Compound	Symmetry	Case	Method	Result	experiment
CdHgPCl	Pmm2	-	PBE	maximum distance from Hg to its first-shell neighbors 2.442 Å	-
Zr2InS3	P-3m1	+1.6% biaxial strain in the (10-10) plane	rVV10	electronic DOS in a window of about ±0.2 eV centered on the Fermi energy 0.487 states/eV per atom	-
ZrSSe	C2/m	-	PBE+D3(BJ)	calculated VBM–CBM gap 0.38 eV	ZrSSe (alloy, P-3m1): band gap = 1.32 eV (optical absorption)
cristobalite-type BPO4	I-4	+1.5% biaxial strain in the (001) plane	HSE06@PBE	calculated minimum direct band gap 9.640 eV	-
Sc3InAlN5	Imm2	-	PBE	V/N 11.3 Å³/atom	-
Nd2ZnTiO6	P4/mmm	-	rigid-ion Morse (force field)	wavenumber of the lowest-lying optical phonon at the Brillouin zone centre (negative if imaginary) 48.94 1/cm	-
TaCu	Pm-3m	-	revPBE	V/N 15.4 Å³/atom	-
Sr3HfCr2O9	C2/m	-	r2SCAN	total magnetic moment per atom 0.13 Bohr magnetons per atom	-
MgAg5P	P4/mmm	-	LAK	calculated VBM–CBM gap 0.00 eV	-
NaLaO2	R-3m	-	PBEsol	effective mass of electrons 0.45 m0	-
GaGe2BiSe5	P3m1	-	rev-vdW-DF2	V/N 24.4 Å³/atom	-
ordered Hg0.5Zn0.5Se	P3m1	-	PBE0	calculated VBM–CBM gap 1.04 eV	-